First-principles data

formula & space group & system & lab value & method & calculated band gap [eV] \\
\hline
ScS & P63/mmc & - & ScS (Fm-3m): band gap 0 eV (metallic, no gap) & HISS & 0.0 \\
Nb2O3(10-11) & R-3 & 12.5 Å thick & - & r2SCAN meta-GGA & 0.5 \\
Pt2CoFe & Cm & - & - & HSE06 hybrid DFT & 0.0 \\
BaSr2FeO5 & Immm & (010) surface, 11.7 Å film & - & PBEsol+DMFT & 0.0 \\
TcSrO3(100) & C2/m & 12.2 Å thick & - & HSE06 hybrid DFT & 1.7 \\
HfAuAg & P4/mmm & (110) surface, 5.0 Å film & - & r2SCAN+SOC & 0.0 \\
PdCaP & Pmc21 & - & - & DFT-LDA & 0.0 \\
AuLaBa2(110) & P4mm & 8.3 Å thick & - & HSE06 hybrid DFT & 0.0 \\
HfN & - & thin (11-20)-oriented layer, roughly 8 angstroms thick & - & DFT (PBEsol) & 0.0 \\
MnSc2MgO6(11-20) & R-3 & 7.9 Å thick & - & HSEsol & 2.8 \\
IrSc2Mg & Fm-3m & - & - & sX-LDA & 0.0 \\
Cd3ZnSe3Te & Cm & (010) surface, 6.4 Å film & - & HISS & 2.9 \\
SnHfGe2O8(010) & Cmmm & 9.9 Å thick & - & HISS+SOC & 4.2 \\
Fe3PtNi2 & P4/mmm & (110) surface, 7.3 Å film & - & HSEsol & 0.0 \\
OsKF6 & R-3 & - & - & optB86b-vdW & 1.1 \\
NiPS & P21/c & - & - & HSE12s & 0.0 \\
OsScGe(10-10) & P-62m & 12.0 Å thick & - & DFT (PBEsol) & 0.0 \\
InAgKCl6(100) & C2 & 3.5 Å thick & - & DFT (PBEsol) & 0.0 \\
ScGa3Al2P6 & C222 & - & - & HSE06 hybrid DFT & 2.3 \\
Zr2AlC & R-3m & (11-20) surface, 4.9 Å film & - & HSEsol & 0.0 \\
Nb3Ti4(110) & I4/mmm & 4.6 Å thick & - & r2SCAN+D3(BJ) & 0.0 \\
GaYI & P-3m1 & - & - & SG4 & 0.0 \\
Ag5Pt2 & - & thin (100)-oriented layer, film thickness ~9 Å, {310}-oriented with respect to the parent cubic axes, Li in place of the outermost Ag & - & DFT (PBEsol) & 0.0 \\
Mn3Ge(10-11) & P63/mmc & 15.0 Å thick & bulk Mn3Ge (phase not stated): band gap 0 eV (a metal, no gap) & HSE06 hybrid DFT & 0.0 \\